An As dopant on a Se site (site 3 of 4) in Hf3TiSe4Te4 in P3m1, #156 (1/12 substitution) was studied in r2SCAN+D3(BJ), where its lattice constant a equals 3.795 Å, its lattice constant c equals 25.90 Å, its mean distance from the doped site to its 3 nearest neighbours equals 2.596 Å and its change in volume per atom equals -0.453 %.

N substituting for O in Fr4OCl2 in I4/mmm (1 in 5) was studied in DFT-r2SCAN, where its lattice constant a equals 5.855 Å, its lattice constant c equals 18.00 Å, its mean distance from the doped site to its 6 nearest neighbours equals 3.000 Å and its change in volume per atom equals 0.230 %.

Pd substituting for Cu in ScAuCuGa in F-43m (1 in 8) was studied in DFT-r2SCAN, where its lattice constant a equals 6.379 Å, its mean distance from the doped site to its 8 nearest neighbours equals 2.784 Å and its change in volume per atom equals 0.575 %.

AgNCO in Cmcm, #63 was studied in r2SCAN+D3(BJ), where its lattice constant a equals 3.689 Å, its lattice constant b equals 10.93 Å and its lattice constant c equals 5.826 Å. As measured, it has a = 3.88, b = 10.752, c = 5.804 Å (crystal structure redetermination, on the paper's own axes).